Computed values

1. RbBe4P3 [R-3m]: r2SCAN harmonic mean of the directional hole effective masses 0.418 mₑ
2. Cd4GeSiO8 [P2/m], biaxial ε∥ = +2.4%, (010) plane: r2SCAN (remark: doubtful: two programs disagree under PBEsol) harmonic mean of the directional hole effective masses 1.679 mₑ
3. HfGeN2O [Cc], -1.5% biaxial strain in the (001) plane: r2SCAN harmonic mean of the directional hole effective masses 2.525 mₑ, total energy per atom referenced to zero strain 4.158 meV per atom, mean biaxial stress (tension positive) -2.485 GPa
4. elemental sulfur [P3221], biaxial ε∥ = +1.5%, (11-20) plane: r2SCAN+D3(BJ) harmonic mean of the directional hole effective masses 1.385 mₑ, total energy per atom referenced to zero strain 2.534 meV per atom, mean biaxial stress (tension positive) 1.210 GPa
5. iron disilicide [Cmce], external pressure of 4 GPa: r2SCAN+rVV10 harmonic mean of the directional hole effective masses 0.269 mₑ; vs measured: FeSi2 (Cmce) at ambient pressure: hole mass 0.9 m_e (multi-band fit to Udono's measured conductivity)
6. CsAsCl6 [F-43m]: WC (remark: doubtful) harmonic mean of the directional hole effective masses 3.242 mₑ
7. In2BAl2P5 [I-4m2]: r2SCAN harmonic mean of the directional hole effective masses 0.281 mₑ
8. FeSn2C6P6 [P-31m]: rVV10 harmonic mean of the directional hole effective masses 0.878 mₑ, G_VRH 9.08 GPa, VRH-averaged elastic modulus E 24.43 GPa, Poisson's ratio (Hill) 0.345, longitudinal acoustic velocity (polycrystalline average) 3.721 km s⁻¹
9. Bi2Te3 [P-3m1], +1% biaxial strain in the (0001) plane: PBEsol+D3(BJ) harmonic mean of the directional hole effective masses 0.399 mₑ; vs measured: unstrained Bi2Te3 (R-3m): hole mass 0.21 m_e (300 K)
10. Zr3GeO8 [I-42m], external pressure of 1.5 GPa: WC harmonic mean of the directional hole effective masses 1.899 mₑ
11. In4B3P7 [Imm2]: PBEsol harmonic mean of the directional hole effective masses 0.183 mₑ
12. zinc fluorotitanate [P-31c]: OFR2 (remark: doubtful) harmonic mean of the directional hole effective masses 3.560 mₑ